First-principles data

Formula	Symmetry	System	Theory	Mean atomic volume [Å³/atom]	experiment
monoclinic Dy₂Pt₉Ge₃ (dysprosium platinum germanide)	C2/c	-	r2SCAN meta-GGA	16.7	-
HgTe	F-43m	no spin	r2SCAN+rVV10	34.8	HgTe (F-43m): volume 33.70 Å³/atom (diffraction)
kesterite Ag₂ZnSnTe₄	-	-	r2SCAN meta-GGA	32.2	-
tetragonal Ag1 In2 Sb1 Te2	I4̄m2	-	r2SCAN+rVV10	34.0	-
hexagonal La-Fe-Al compound La₂₃FeAl₇₂	P6̄m2	-	r2SCAN meta-GGA	22.1	-
monoclinic Ba₇YbW₁₆O₄₈ (barium ytterbium tungsten oxide)	Cm	-	r2SCAN+U	14.8	-
tetragonal Ca₃UN₄ (calcium uranium nitride)	I4/mmm	-	r2SCAN meta-GGA	14.7	-
hexagonal F1 La1 Se1	P6₃/mmc	-	r2SCAN meta-GGA	21.2	-
cubic Sr₂MnZrO₆ (strontium manganese zirconium oxide)	Fm3̄m	-	HSE06 hybrid DFT	12.3	-
orthorhombic Bi₂MoO₆ (bismuth molybdenum oxide)	Cmce	-	r2SCAN+rVV10	13.2	Bi2MoO6 (Pca21): volume 13.59 Å³/atom (diffraction)
monoclinic Br6 Pb4 S1	Cm	-	r2SCAN+rVV10	30.5	-
hexagonal Mg₂PbN (magnesium lead nitride)	P6₃/mmc	-	r2SCAN meta-GGA	17.5	-
monoclinic Ta-Nb-Ru compound Ta₄Nb₄Ru	C2/m	-	r2SCAN meta-GGA	17.4	-
rock-salt TiN	Fm-3m	-	DFT-LDA	9.1	volume 9.51 Å³/atom (diffraction)
hexagonal Dy-Tl compound Dy₅Tl₄	P6₃/mcm	-	r2SCAN meta-GGA	27.5	-
monoclinic Ag5 Cl5 Hg4 P8	C2/m	-	r2SCAN meta-GGA	22.2	-